Simulation summary

Compound, Symmetry, Theory, Remark, Result, expt.
triclinic SrFe(SO4)2, P-1, r²SCAN+U, -, heat of formation -2.05 eV atom⁻¹, -
RbCoCl3, Pm-3m, r²SCAN, -, theoretical density 3.52 g/cc; ΔE vs. competing phases 74 meV atom⁻¹; cohesion energy 3.34 eV atom⁻¹, -
triclinic NiVF6, P-1, r²SCAN+U, -, maximum local magnetic moment 1.75 μ_B; net magnetization 0.00 T; min(E_non-FM) − EFM -8 meV per magnetic atom, -
monoclinic Na2FeO3, C2, HSE, -, calculated band gap 2.01 eV, -
monoclinic La2MnRuO6, P2_1/c, r²SCAN+U, -, theoretical density 6.90 g/cc; ΔE vs. competing phases 5 meV atom⁻¹, -
GeNCl, Pca21, rev-vdW-DF2, -, net magnetization 0.00 μB per atom, -
KRhSnBr6, R3, vdW-DF-cx, -, heat of formation -0.85 eV atom⁻¹, -
tetragonal Li2MgSiSe4, I-42m, r²SCAN+rVV10, -, cell volume per atom 23.1 Å³/atom, -
tetragonal NaTc2As2, I4/mmm, r²SCAN, the magnetic order is undecided, maximum local magnetic moment 0.52 μ_B; net magnetization 0.00 T; Fermi-level spin polarization magnitude 0.0 %; min(E_non-FM) − EFM -1 meV per magnetic atom, -
orthorhombic BaVN2Br, C222_1, r²SCAN+rVV10, -, bulk modulus K 60 GPa, -
Cs2CuMnF6, P42/mnm, r²SCAN+U, -, cell volume per atom 15.9 Å³/atom, -
sulvanite (Cu3VS4), -, the RPA on the volume (on PBEsol's orbitals), -, RPA atomic volume 19.42 Å³/atom, volume 19.59 Å³/atom (diffraction)